DFT results

DFT (r2SCAN) gives Ge2Ni5Th [Immm] (no spin) a cell volume per atom of 14.4 Å^3/atom.
r²SCAN+rVV10 predicts that BiF4Li [I41/a] has a cell volume per atom of 12.8 Å^3/atom. In the lab, it shows a volume of 13.25 Å³/atom (diffraction).
DFT (r2SCAN) gives Cu2PbTh2 [Cmmm] a cell volume per atom of 23.5 Å^3/atom.
DFT (r2SCAN) gives B2FeRh5Sc2 [P4/mbm] a cell volume per atom of 13.1 Å^3/atom. As measured, B2FeRh5Sc2 (P4/mbm) has a volume of 13.13 Å³/atom (diffraction).
r²SCAN+U gives O9V3Zr [P21] a cell volume per atom of 13.4 Å^3/atom.
DFT (r2SCAN) gives FePd6Ta [P4/mmm] a cell volume per atom of 14.8 Å^3/atom.
r²SCAN+rVV10 predicts that LiMnO4·3H2O [P63mc] has a cell volume per atom of 8.7 Å^3/atom.
DFT (r2SCAN) gives bazirite (barium zirconium trisilicate) a cell volume per atom of 14.3 Å^3/atom.
DFT (r2SCAN) predicts that IrB3 [P63/mmc] has a cell volume per atom of 8.5 Å^3/atom.
r²SCAN+rVV10 gives MnS4Zn3 [I-42m] a cell volume per atom of 19.9 Å^3/atom.
hybrid DFT (HSE06) predicts that SrAg2MnV2O8 [C2/c] has a cell volume per atom of 13.7 Å^3/atom. Measurements on it find a volume of 13.45 Å³/atom (diffraction).
DFT (r2SCAN) gives C3Mo2V2 [C2/m] a cell volume per atom of 10.6 Å^3/atom.
r²SCAN+rVV10 gives Cd8STe7 [P-42m] a cell volume per atom of 33.3 Å^3/atom.
DFT (r2SCAN) gives plumbic oxide [I-42d] a cell volume per atom of 21.0 Å^3/atom. In experiments on PbO2 (P42/mnm), the volume is 13.87 Å³/atom (diffraction).
r²SCAN+U predicts that O9V4Zn2 [C2/c] has a cell volume per atom of 10.3 Å^3/atom.
DFT (r2SCAN) gives Tb4ZnSi3 [Pmm2] a cell volume per atom of 22.4 Å^3/atom.
DFT (r2SCAN) gives BiNb2O6 [C2/m] a cell volume per atom of 14.2 Å^3/atom.
DFT (r2SCAN) gives Ba2H3I [P-3m1] a cell volume per atom of 23.8 Å^3/atom.
DFT (r2SCAN) predicts that Al7Co2Mn2 [C2/m] has a cell volume per atom of 13.6 Å^3/atom.
hybrid DFT (HSE06) gives rock-salt burnt lime a cell volume per atom of 13.8 Å^3/atom. When CaO (Fm-3m) is measured, the volume is 13.91 Å³/atom (diffraction).
r²SCAN+U gives Cu2O4Y [C2/c] a cell volume per atom of 10.9 Å^3/atom.
rev-vdW-DF2 predicts that TlOH·H2O [P21/c] has a cell volume per atom of 11.7 Å^3/atom.
r²SCAN+rVV10 gives elemental bismuth-II a cell volume per atom of 33.2 Å^3/atom. When Bi (R-3m) is measured, the volume is 34.99 Å³/atom (4 K, diffraction).
DFT (r2SCAN) predicts that IrLa4O7 [C2/m] has a cell volume per atom of 15.5 Å^3/atom.
DFT (r2SCAN) gives InSSc2 [R-3m] a cell volume per atom of 20.9 Å^3/atom.
DFT (r2SCAN) gives rhombohedral chromium sesquiselenide [R-3] a cell volume per atom of 20.5 Å^3/atom. Experiment gives Cr2Se3 (R-3) a volume of 19.49 Å³/atom (diffraction).
hybrid DFT (HSE06) gives Cr5O16P4 [P-1] a cell volume per atom of 12.0 Å^3/atom.
r²SCAN+rVV10 gives zinc-blende calcium monotelluride a cell volume per atom of 43.7 Å^3/atom. In experiments on CaTe (Fm-3m), the volume is 31.93 Å³/atom (diffraction).
r²SCANh predicts that CdO3Zn2 [Cc] has a cell volume per atom of 13.0 Å^3/atom.
r²SCAN+rVV10 gives AgAlCdTe3 [C2221] a cell volume per atom of 31.6 Å^3/atom.
DFT (r2SCAN) gives Ge2Pr3Si2 [Immm] a cell volume per atom of 23.7 Å^3/atom.
DFT (r2SCAN) gives KNaO4Zn3 [Cm] a cell volume per atom of 13.4 Å^3/atom.